{"compound": "yttrium scandium phosphide (Y₃ScP₄)", "space_group": "Pm3̄m, no. 221", "method": "PET-MAD-S 1.6 (machine-learned potential)", "bulk modulus B0 [GPa]": 83}
{"compound": "CuPt-ordered GaInAs₂", "space_group": "R3m, no. 160", "method": "LDA", "bulk modulus B0 [GPa]": 66}
{"compound": "mercury zinc telluride (Hg₂ZnTe₃)", "space_group": "P3m1, no. 156", "method": "MACE-MPA-0 (machine-learned potential)", "average volume per atom [Å3/atom]": 34.5}
{"compound": "B4 magnesium selenide", "method": "PET-OMAD-S+D3(BJ) (machine-learned potential)", "E_f [eV atom⁻¹]": -1.18, "measured": "MgSe (phase not stated): formation enthalpy -272.9 kJ/mol"}
{"compound": "SnO₂ (tin dioxide)", "space_group": "P3₂21, no. 154", "method": "GW (G0W0@PBEsol)", "calculated band-gap energy [eV]": 3.31, "measured": "SnO2 (phase not stated): band gap 3.5 eV (approximate value, undoped n-type)"}
{"compound": "IrCuAl₆ intermetallic", "space_group": "P6̄m2, no. 187", "system": "at 5 GPa", "method": "r²SCAN", "unit-cell edge length a [Å]": 4.245, "unit-cell parameter c [Å]": 7.522, "ρ_calc [g/cm^3]": 5.907, "nearest-neighbor distance averaged over all atoms [Å]": 2.458, "shortest Al nearest-neighbour distance [Å]": 2.451, "distance from Al to its farthest first-shell neighbor [Å]": 2.779}
{"compound": "AlB2-type WB2", "space_group": "P6/mmm", "method": "PBEsol", "elastic modulus C13 [GPa]": 272.6, "elastic modulus C33 [GPa]": 419.8, "elastic modulus C44 [GPa]": 154.3, "Poisson's ratio (Voigt–Reuss–Hill average)": 0.292, "vL (polycrystal) [km/s]": 6.544, "S-wave velocity of the polycrystalline material [km/s]": 3.545}
{"compound": "VN (vanadium nitride)", "space_group": "Fm3̄m, no. 225", "method": "LDA", "average volume per atom [Å3/atom]": 8.3, "measured": "volume 8.82 Å³/atom (293 K, diffraction)"}
{"compound": "ZnCdSSe", "space_group": "Pmm2, no. 25", "method": "LDA", "calculated band-gap energy [eV]": 0.71, "measured": "Cd0.5Zn0.5S0.5Se0.5 (wurtzite, P63mc): band gap 2.43 eV (film, 300 K, optical transmission)"}
{"compound": "cubic AlBiO₃", "method": "MACE-MPA-0+D3(BJ) (machine-learned potential)", "average volume per atom [Å3/atom]": 10.8}
{"compound": "scandium gallium magnesium oxide (ScGaMgO₄)", "space_group": "R3m, no. 160", "method": "SevenNet-0 (machine-learned potential)", "bulk modulus B0 [GPa]": 149}
{"compound": "fcc palladium", "method": "r²SCAN", "electronic DOS in a window of about ±0.2 eV centered on the Fermi energy [states/eV per atom]": 2.081, "mean magnitude of the group velocity on the Fermi surface [10⁵ m/s]": 2.857}
{"compound": "LaNbO4", "space_group": "P-4m2", "system": "on the lattice of YNbO4", "method": "r²SCAN", "hole conductivity effective mass (directional harmonic mean) [m0]": 1.114}
{"compound": "hafnium tin oxide (HfSnO₄)", "space_group": "Cmmm, no. 65", "system": "-2% uniaxial strain along [010]", "method": "PBE", "calculated band-gap energy [eV]": 2.45}
{"compound": "Al₂Ga₂BP₅", "space_group": "R3m, no. 160", "system": "-3% uniaxial strain along [11-20]", "method": "PBE", "strain averaged over the two transverse directions [%]": 0.691}
{"compound": "calcium nickel phosphide (Ca₂Ni₆P₅)", "space_group": "I4/mmm, no. 139", "system": "-1.5% uniaxial strain along [001]", "method": "MACE-MPA-0 (machine-learned potential)", "E(ε) − E(0) [meV per atom]": 1.456, "uniaxial normal stress (compression negative) [GPa]": -2.273}